Calculated properties

Compound	Space group	Case	Theory	Remark	Result	lab value
PtIn6	P4/mmm	-	HISS+SOC	doubtful	N(E) within ~0.2 eV of EF 0.397 states/eV per atom	-
La2TlTe	#63	-	DFT (PBEsol)	-	N(E) within ~0.2 eV of EF 0.727 states/eV per atom	-
KNaS	P4/nmm	-	HSE06 hybrid DFT	-	computed Eg^dir 3.495 eV	-
Al2MoVN4	#156	-	r2SCAN meta-GGA	-	lowest optical phonon frequency at Γ (imaginary shown as negative) -39.51 cm⁻¹	-
Re2FeAl	Pmmm	-	r2SCAN meta-GGA	doubtful	average volume per atom 14 Å^3/atom	-
TlRbBi2S4	C2	-	HSE06 hybrid DFT	-	lowest optical phonon frequency at Γ (imaginary shown as negative) 29.07 cm⁻¹	-
Ga2Al3As5	Cm	-0.8% uniaxial strain along [100]	DFT-LDA	-	elastic strain energy 0.581 meV per atom; longitudinal stress in uniaxial tension (+) or compression (−) -1.046 GPa	-
CuAuIn2Te4	I-4	-	MS2	doubtful: it includes the strain energy of another functional's geometry	ΔHf -0.2 eV/atom	-
MgHgZnCdTe4	#8	biaxial ε∥ = -2%, (010) plane	DD-PBE0	-	computed band gap 1.3 eV	-
monoclinic ZrO2	P21/c	-	r2SCAN meta-GGA	-	average volume per atom 12 Å^3/atom	volume = 11.72 Å³/atom (diffraction)
Cs2SrZnI2Br4	#139	-	HSE06 hybrid DFT	without LO-TO splitting	ω_max(Γ) 160 cm⁻¹	-
CsScCdI6	#149	-	r2SCAN meta-GGA	-	ΔHf -1.4 eV/atom	-
Hf3GeO8	Immm	-	DFT (PBEsol)	-	lowest optical phonon frequency at Γ (imaginary shown as negative) 46.87 cm⁻¹; one-third of the trace of the high-frequency dielectric tensor 4.829; mean long-wavelength refractive index 2.197	-
LiInMn2Sn2	#74	-	rev-vdW-DF2	doubtful	DOS spin polarization near EF -26.87 %	-
CsKZrF6	#149	-	HSE06 hybrid DFT	-	computed band gap 8.9 eV	-
LiBSe2	#122	at 3 GPa	r2SCAN meta-GGA	-	unit cell dimension a 5.612 Å; length of lattice vector c 8.618 Å; crystal density 4.300 g/cm^3; average nearest-neighbour interatomic distance 2.166 Å; shortest Li–neighbor distance in the first coordination shell 2.493 Å; distance from lithium to the furthest atom in its first coordination sphere 2.493 Å	-
ZrCoZn	#63	uniaxial strain ε = +1.6% along [001]	DFT (PBEsol)	-	lowest optical phonon frequency at Γ (imaginary shown as negative) 131.4 cm⁻¹	-
TiNb2Sb	P42/mmc	-	DFT (PBEsol)	-	K0 167 GPa	-
MgAgAs-type ScAuSn	-	-	r2SCAN meta-GGA	-	average volume per atom 23 Å^3/atom	volume = 22.04 Å³/atom (diffraction)
Mn2FeSi	#216	-	r2SCAN meta-GGA	not the ground state; without LO-TO splitting	ω_max(Γ) 334 cm⁻¹	-
V2Fe	P-3m1	-	MS2	-	N(E) within ~0.2 eV of EF 0.406 states/eV per atom	-
Hg3Zn3Se4Te2	#8	at 0.5 GPa	PET-OMat-S+D3(BJ) (machine-learned potential)	-	average volume per atom 28 Å^3/atom	-
Pb5S4Se	R3m	-	r2SCAN meta-GGA	without LO-TO splitting	ω_max(Γ) 256 cm⁻¹	-
Hf2SiGeO8	#119	-	HSE06 hybrid DFT	-	ΔHf -3.0 eV/atom	-
Cd2AsI	I-42d	at 3 GPa	DFT-LDA	-	computed band gap 0.7 eV	-
CoNi3Si8	#221	uniaxial strain ε = -1.5% along [110]	r2SCAN meta-GGA	-	N(E) within ~0.4 eV of EF 0.138 states/eV per atom; elastic strain energy 1.809 meV per atom; longitudinal stress in uniaxial tension (+) or compression (−) -3.295 GPa	-
RbZn4P3	#166	-	M06	-	computed Eg^dir 1.948 eV	-
VS2	#166	-	r2SCAN+rVV10	-	N(E) within ~0.2 eV of EF 0.317 states/eV per atom; mean Fermi velocity ⟨vF⟩ 1.815 10⁵ m/s; DOS spin polarization near EF 48.45 %; largest single-site spin moment (m_max) 1.106 Bohr magnetons	-
ScZrRhCu	#216	biaxial ε∥ = +2.25%, (001) plane	vdW-DF3-opt2	-	N(E) within ~0.2 eV of EF 0.768 states/eV per atom; mean Fermi velocity ⟨vF⟩ 3.784 10⁵ m/s; elastic strain energy 6.937 meV per atom; half-trace of the in-plane stress tensor (compression negative) 3.061 GPa	-
ZnCdAl2I8	#1	-	rVV10	-	average volume per atom 38 Å^3/atom	-
ZnSe	I4/m	-	r2SCAN+D3(BJ)-ATM	-	one-third of the trace of the high-frequency dielectric tensor 5.421; mean long-wavelength refractive index 2.328	ZnSe (F-43m): refractive index = 2.4 (mean value); ZnSe (zincblende, F-43m): electronic permittivity = 6.1
MnCoPtNi	#47	+1.5% biaxial (001) strain at constant perpendicular cell length	DFT-LDA	-	net magnetization 1.5 Bohr magnetons per atom	-